Calculated properties

## 21H-SiC (space group P3m1, #156), ε_biax = -1% in the (0001) plane
SevenNet-0 (machine-learned potential) results
atomic volume: 10.3 Å³/atom
experimental value: unstrained SiC (R3m): volume 10.33 Å³/atom (diffraction)